Compound & Space group & Case & Functional & Remark & Result & measured \\
\hline
KNaCl$_{2}$ & P-3m1, no. 164 & under biaxial strain of +1.5% in the (0001) plane, other dimensions fixed & rev-vdW-DF2 & - & effective mass of electrons 0.42 m₀ & - \\
CaF2-type CoSi$_{2}$ & - & ε$_{biax}$ = +1.6% in the (110) plane & DFT-PBEsol & - & minimum optical phonon frequency ω$_{min}$ at the Γ point (imaginary modes negative) 323.9 cm-1 & - \\
Al$_{2}$NP & P3m1, no. 156 & ε$_{biax}$ = -0.75% in the (0001) plane & DFT-PBE & - & ε$_{⊥}$ (normal to the (0001) plane) 0.354 % & - \\
Pd$_{3}$Sn & P-6m2, no. 187 & - & DFT-PBEsol & doubtful & electronic DOS in a window of about ±0.2 eV centered on the Fermi energy 0.706 states/eV per atom & - \\
Pb$_{3}$Ge$_{13}$ & P3m1, no. 156 & sheared by +2.25% between the [1-100] and [0001] axes & PBE+SOC & - & electronic DOS in a window of about ±0.4 eV centered on the Fermi energy 0.183 states/eV per atom & - \\
BaTaO$_{3}$ & Pm-3m, no. 221 & - & SevenNet-0 (machine-learned potential) & - & K$_{0}$ 169 GPa & - \\
YSc$_{2}$InN$_{4}$ & Pmmm, no. 47 & - & DFT-PBEsol & - & E$_{f}$ -1.41 eV atom⁻¹ & - \\
Co$_{6}$TaGeSi & P-6, no. 174 & collinear AFM, moments changing sign from one (0001) plane to the next & DFT-PBEsol & - & electronic DOS in a window of about ±0.2 eV centered on the Fermi energy 1.248 states/eV per atom; maximum spin magnetic moment on a single atom 0.000 μ_B; relative energy (reference: run with ferromagnetic initial moments) 5.33 meV per Co atom & - \\
W$_{3}$MoSe$_{4}$Te$_{4}$ & Pmm2, no. 25 & under uniaxial strain of -3% in the [001] direction & PBE+D3(BJ) & - & effective mass of electrons 0.54 m₀ & - \\
Zr$_{2}$O$_{3}$S & Pmm2, no. 25 & - & SevenNet-0+D3(BJ) (machine-learned potential) & doubtful: it relaxed to a cell whose proportions differ from the given one's by over 8% & cell volume per atom 15.8 A^3/atom & - \\
HfSiO4 & R-3m & -1.5% biaxial strain in the (0001) plane & DFT-PBE & - & cell volume per atom 23.0 A^3/atom & unstrained HfSiO4 (I41/amd): volume = 10.73 Å³/atom (diffraction) \\
GeHfO$_{4}$ & Cmmm, no. 65 & - & SevenNet-l3i5+D3(BJ) (machine-learned potential) & - & minimum optical phonon frequency ω$_{min}$ at the Γ point (imaginary modes negative) 137.1 cm-1 & - \\
Si$_{2}$COS & Cc, no. 9 & under uniaxial strain of -2.4% in the [010] direction & DFT-PBEsol & - & distance from O to its farthest first-shell neighbor 1.664 angstrom; average Poisson strain 0.232 % & - \\
SiGe & P6$_{3}$/mmc, no. 194 & - & AM05 & - & E$_{f}$ 0.27 eV atom⁻¹ & - \\
fluorite-type BaCl$_{2}$ & - & - & DFT-PBE & - & total (electronic + ionic) dielectric constant 8.4 & BaCl2 (Pnma): static permittivity = 9.81 (298 K) \\
MnCo$_{3}$ & P4/mmm, no. 123 & - & DFT-PBEsol & without LO-TO splitting & top zone-centre optical mode 267 cm-1 & - \\
GaP & Fmm2 & - & optB88-vdW & - & cell volume per atom 24.8 A^3/atom & GaP (F-43m): volume = 20.24 Å³/atom (diffraction) \\
Li$_{2}$MnNbO$_{4}$ & Imma, no. 74 & ε$_{biax}$ = +1.5% in the (010) plane & MACE-MPA-0 (machine-learned potential) & - & cell volume per atom 10.7 A^3/atom & - \\
CdCr$_{2}$S$_{4}$ thiospinel & - & collinear AFM, moments changing sign from one (001) plane to the next & vdW-DF-cx & - & net spin moment 0.00 μ_B/atom & CdCr2S4 (spinel, Fd-3m): saturation moment per atom = 0.86 μB \\
YScO$_{3}$ & Pm-3m, no. 221 & - & DFT-HSE06 & - & theoretical lowest direct band-gap energy E$_{dir}$ 3.874 eV & - \\
cubic SrTiO3 & Pm-3m & -1.5% biaxial strain in the (001) plane & LAK & - & E(ε) − E(0) 6.898 meV/atom; mean biaxial stress (tension positive) -6.213 GPa & - \\
MgZnSe$_{2}$ & P3m1, no. 156 & - & DFT-PBEsol & - & C$_{13}$ 36.99 GPa; C$_{33}$ 97.44 GPa; C$_{44}$ 15.46 GPa & - \\
Sc3AlO6 & Pm & - & DFT-PBE & doubtful: it includes the strain energy of another functional's geometry & E$_{f}$ -3.22 eV atom⁻¹ & - \\
RuCuNb$_{2}$ & P4/mmm, no. 123 & - & DFT-PBEsol & - & θ$_{D}$ from the mean sound velocity 321.5 K & - \\
NiAs-type NiSe & - & at a pressure of 3 GPa & PET-OMat-S (machine-learned potential) & without LO-TO splitting & top zone-centre optical mode 236 cm-1 & - \\
Al2PAs & R3m & - & DFT-PBE & without LO-TO splitting & top zone-centre optical mode 408 cm-1 & - \\
Ta$_{3}$NbN$_{4}$ & C2, no. 5 & sheared by +3.38% between the [010] and [100] axes & GW (G0W0@PBE) & - & theoretical bandgap energy 0.69 eV & - \\
Tm2Ni3B2C4 & Cmmm & - & DFT-PBE & - & cell volume per atom 9.6 A^3/atom & - \\
Pt$_{2}$ZnSn & F-43m, no. 216 & at a pressure of 8 GPa & DFT-PBE & - & electronic DOS in a window of about ±0.2 eV centered on the Fermi energy 0.457 states/eV per atom; average band velocity magnitude at E$_{F}$ 7.399 10⁵ m/s & - \\
lonsdaleite (C) & - & ε$_{biax}$ = +2% in the (0001) plane & rSCAN & - & effective mass of electrons 0.38 m₀ & unstrained C (diamond, Fd-3m): electron mass = 0.386 m_e (single crystal, conductivity, time-resolved cyclotron resonance) \\
SnGe$_{4}$Si & P3m1, no. 156 & - & DFT-PBE & - & C$_{44}$ 35.29 GPa; ν (Hill average) 0.229; H$_{V}$ (empirical estimate) 5.716 GPa; longitudinal wave speed c$_{L}$ in a polycrystal 4.799 km/s; polycrystalline shear wave velocity 2.844 km/s; θ$_{D}$ from the mean sound velocity 317.1 K & - \\
Hg$_{3}$Zn$_{3}$S$_{5}$Te & P3m1, no. 156 & - & Stillinger-Weber (force field) & - & C$_{44}$ 23.37 GPa; ν (Hill average) 0.350; longitudinal wave speed c$_{L}$ in a polycrystal 4.479 km/s; polycrystalline shear wave velocity 2.152 km/s; θ$_{D}$ from the mean sound velocity 250.6 K & - \\